Computed values

We ran HSE06 on chalcopyrite BeSiAs<sub>2</sub> and found that its calculated minimum vertical gap between the valence and conduction bands is 1.64 eV and its calculated band-gap energy (incl. SOC) is 1.54 eV.
When AlSiP (P3m1) is calculated with r2SCAN, the calculated minimum vertical gap between the valence and conduction bands is 2.28 eV.
We ran r2SCAN on perovskite lanthanum indate and found that its calculated minimum vertical gap between the valence and conduction bands is 3.50 eV.
We ran r2SCAN on ZnGaAlO<sub>4</sub> (Imma) and found that its calculated minimum vertical gap between the valence and conduction bands is 3.98 eV.
When beta-K2SO4-type Cs2SeO4 (Pnma) is calculated with HSE06, the calculated minimum vertical gap between the valence and conduction bands is 6.21 eV and the calculated band-gap energy (incl. SOC) is 6.19 eV.
When Ca<sub>4</sub>As<sub>2</sub>S (I-42d) is calculated with HSE06, the calculated minimum vertical gap between the valence and conduction bands is 2.39 eV and the calculated band-gap energy (incl. SOC) is 2.31 eV.
When KGdThTe<sub>6</sub> (Imm2) is calculated with HSE06, the calculated minimum vertical gap between the valence and conduction bands is 0.61 eV.
We ran HSE06 on Ba<sub>2</sub>CaP<sub>2</sub> (Cmcm) and found that its calculated minimum vertical gap between the valence and conduction bands is 1.36 eV and its calculated band-gap energy (incl. SOC) is 1.36 eV.
We ran HSE06 on InGa<sub>4</sub>As<sub>4</sub>P (R3m) and found that its calculated minimum vertical gap between the valence and conduction bands is 1.31 eV.
We ran r2SCAN on BaY<sub>2</sub>Si<sub>2</sub>O<sub>7</sub>F<sub>2</sub> (P-1) and found that its calculated minimum vertical gap between the valence and conduction bands is 5.85 eV.
When Ba2YPaO6 (Fm-3m) is calculated with HSE06, the calculated minimum vertical gap between the valence and conduction bands is 5.56 eV and the calculated band-gap energy (incl. SOC) is 5.22 eV.
We ran HSE06 on Bi4Se3S3 (Pmc21) and found that its calculated minimum vertical gap between the valence and conduction bands is 1.70 eV.
We ran HSE06 on monoclinic double perovskite Sr<sub>2</sub>CaMoO<sub>6</sub> and found that its calculated minimum vertical gap between the valence and conduction bands is 3.83 eV. Measurements on it find a band gap of 2.7 eV (powder, diffuse reflectance).
We ran HSE06 on TlIn<sub>2</sub>GaSe<sub>4</sub> (I222) and found that its calculated minimum vertical gap between the valence and conduction bands is 0.71 eV and its calculated band-gap energy (incl. SOC) is 0.59 eV.
When BeTe (F-43m) is calculated with HSE06, the calculated minimum vertical gap between the valence and conduction bands is 4.49 eV and the calculated band-gap energy (incl. SOC) is 2.38 eV. As measured, it has a smallest direct gap of 4.1 eV (zinc blende, 300 K, optical reflection) and a band gap of 2.8 eV.
We ran HSE06 on BaMg<sub>5</sub>Sb<sub>4</sub> (P-3m1) and found that its calculated minimum vertical gap between the valence and conduction bands is 1.68 eV.
We ran HSE06 on Ba<sub>4</sub>P<sub>2</sub>O (Cmce) and found that its calculated minimum vertical gap between the valence and conduction bands is 1.59 eV and its calculated band-gap energy (incl. SOC) is 1.59 eV.
We ran HSE06 on MgCdZn<sub>2</sub>S<sub>4</sub> (I-4) and found that its calculated minimum vertical gap between the valence and conduction bands is 3.23 eV.
We ran HSE06 on LaVN<sub>3</sub> (P1) and found that its calculated minimum vertical gap between the valence and conduction bands is 2.01 eV.
We ran HSE06 on Cd<sub>4</sub>TeS<sub>3</sub> (I-42m) and found that its calculated minimum vertical gap between the valence and conduction bands is 1.78 eV and its calculated band-gap energy (incl. SOC) is 1.65 eV.
We ran HSE06 on scheelite zirconium germanate and found that its calculated minimum vertical gap between the valence and conduction bands is 5.93 eV.
When tetragonal barium yttrium tantalate is calculated with HSE06, the calculated minimum vertical gap between the valence and conduction bands is 5.08 eV and the calculated band-gap energy (incl. SOC) is 5.02 eV. Experiment gives Ba2YTaO6 (Fm-3m) a band gap of 4.6 eV (powder, diffuse reflectance).
When orthorhombic ZnSnN2 (Pna21) is calculated with HSE06, the calculated minimum vertical gap between the valence and conduction bands is 1.34 eV and the calculated band-gap energy (incl. SOC) is 1.34 eV.
We ran HSE06 on MgZn<sub>2</sub>S<sub>3</sub> (Cmc2<sub>1</sub>) and found that its calculated minimum vertical gap between the valence and conduction bands is 3.88 eV.
We ran HSE06 on BaWN<sub>3</sub> (P2<sub>1</sub>/c) and found that its calculated minimum vertical gap between the valence and conduction bands is 2.36 eV.
We ran HSE06 on sodium hafnate (Na<sub>2</sub>HfO<sub>3</sub>) (Pnma) and found that its calculated minimum vertical gap between the valence and conduction bands is 5.14 eV.
When ScAlCO (R-3m) is calculated with HSE06, the calculated minimum vertical gap between the valence and conduction bands is 2.42 eV.
We ran HSE06 on Cd<sub>2</sub>Ge<sub>2</sub>AsP<sub>3</sub> (C2) and found that its calculated minimum vertical gap between the valence and conduction bands is 1.35 eV and its calculated band-gap energy (incl. SOC) is 1.33 eV.
We ran HSE06 on Y<sub>2</sub>TiSnO<sub>7</sub> (Imma) and found that its calculated minimum vertical gap between the valence and conduction bands is 4.84 eV and its calculated band-gap energy (incl. SOC) is 4.61 eV.
When Hf<sub>3</sub>TiO<sub>8</sub> (P-1) is calculated with HSE06, the calculated minimum vertical gap between the valence and conduction bands is 4.66 eV and the calculated band-gap energy (incl. SOC) is 4.59 eV.
We ran HSE06 on MgZn<sub>3</sub>Se<sub>4</sub> (I-42m) and found that its calculated minimum vertical gap between the valence and conduction bands is 2.68 eV and its calculated band-gap energy (incl. SOC) is 2.54 eV.
When TlIn<sub>2</sub>GaTe<sub>4</sub> (I222) is calculated with HSE06, the calculated minimum vertical gap between the valence and conduction bands is 0.71 eV and the calculated band-gap energy (incl. SOC) is 0.58 eV.